First-principles data

AgCuS (P4/nmm), at 8 GPa by PBEsol (remark: doubtful) => electronic DOS in a window of about ±0.2 eV centered on the Fermi energy 0.076 states/eV per atom
Zr2MoRh3 (#166), (0001) in-plane biaxial strain of -3% by PBE => volume 16.4 Å³ per atom
CrPbO4 (Cmmm) by PBEsol => formation enthalpy -1.34 eV atom⁻¹ [experiment: CrPbO4 (P21/c): formation enthalpy = -930.9 kJ/mol (298.15 K)]
WReS4 (#187) by PBE+D3(BJ) => volume 17.2 Å³ per atom
antiperovskite Ca3NBi (Pm-3m) by PBE => ρ 4.795 g/cm^3, ⟨dNN⟩ 2.662 angstrom, unit-cell edge length a 4.917 angstrom, Bi-site bond length averaged over the 12 nearest neighbours 3.477 angstrom [experiment: a = 4.888 Å (cubic Pm3m anti-perovskite, 305 K)]
GeSiO4 (#31), (001) in-plane biaxial strain of +0.8% by PBEsol => unit-cell edge length a 2.805 angstrom, unit-cell parameter b 8.726 angstrom, cell length c 4.269 angstrom, ρ 5.236 g/cm^3, ⟨dNN⟩ 1.819 angstrom, shortest Ge–neighbor distance in the first coordination shell 1.853 angstrom
In2Al5As5Sb2 (R3m), +1% biaxial strain in the (0001) plane by PBE (remark: doubtful: the gap is so narrow that the bands may be inverted) => directionally averaged hole effective mass (harmonic mean) 0.103 m_0
ZrWO5 (#107) by SCAN => volume 19.4 Å³ per atom
ZrSn2PtSe8 (#12), keeping the ZrSn2PtS8 lattice by HSEsol => calculated bandgap 0.28 eV
SnSi4C2Ge3 (#8) by revPBE (remark: doubtful: it includes the strain energy of another functional's geometry) => formation enthalpy 0.30 eV atom⁻¹
TiO2 (P42/nmc), on the lattice of HfO2 by GW (G₀W₀@PBE) => calculated bandgap 2.94 eV [experiment: TiO2 (TiO2(B)): band gap = 3.0 eV (n-type)]
TaTiW2 (#10) by SevenNet-0 (machine-learned potential) => Voigt–Reuss–Hill shear modulus 38.17 GPa, VRH-averaged elastic modulus E 108.1 GPa, ν (Hill average) 0.416, isotropic aggregate VP 4.225 km/s, transverse acoustic velocity vT in polycrystalline form 1.601 km/s, elastic Debye temperature θD 211.9 K
PbGeSSe (#25) by PET-OMat-S (machine-learned potential) => formation enthalpy -0.34 eV atom⁻¹
GeSi2N4 (#6), +3% uniaxial deformation along [010] by HSE06@PBE => calculated bandgap 4.77 eV
CuCd (#221), (001) in-plane biaxial strain of +1% by PBEsol => lowest q = 0 optical phonon frequency ν_opt (minus sign if imaginary) 163.5 cm-1
Ga2PAs (#6), Pm atomic arrangement with 44% mixed pairs by r2SCAN+D3(BJ) (remark: doubtful: it includes the strain energy of another functional's geometry) => configurational energy relative to the ordered Pm structure containing 56% unlike pairs 2.692 meV atom⁻¹
SiTe2 (#164), keeping the VTe2 lattice by vdW-DF-C09 => lowest q = 0 optical phonon frequency ν_opt (minus sign if imaginary) 93.91 cm-1
SbTiO3 (P4mm) by rev-vdW-DF2 (remark: not the ground state) => electronic DOS in a window of about ±0.4 eV centered on the Fermi energy 0.399 states/eV per atom, largest atomic spin magnetic moment 0.517 Bohr magnetons
L12 Au3Ag by WC => volume 17.2 Å³ per atom
La2Os2Co (#64) by PBE => formation enthalpy -0.09 eV atom⁻¹
Nb8AsP7 (#5) by PBE => unit-cell edge length a 4.754 angstrom, unit-cell parameter b 11.46 angstrom, cell length c 9.506 angstrom, ρ 6.639 g/cm^3, ⟨dNN⟩ 2.537 angstrom, ∠(a, c) of the conventional cell 90.25 deg
2H-AgGaO2 by r2SCAN => volume 12.0 Å³ per atom [experiment: AgGaO2 (Pna21): volume = 13.59 Å³/atom (293 K, diffraction)]
SbNiSe3 (#12), at p = 4.5 GPa by LDA => electronic DOS in a window of about ±0.2 eV centered on the Fermi energy 0.591 states/eV per atom
PbSnI4 (R-3m), +0.5% biaxial strain in the (0001) plane by rev-vdW-DF2 => calculated Eg (direct) 1.859 eV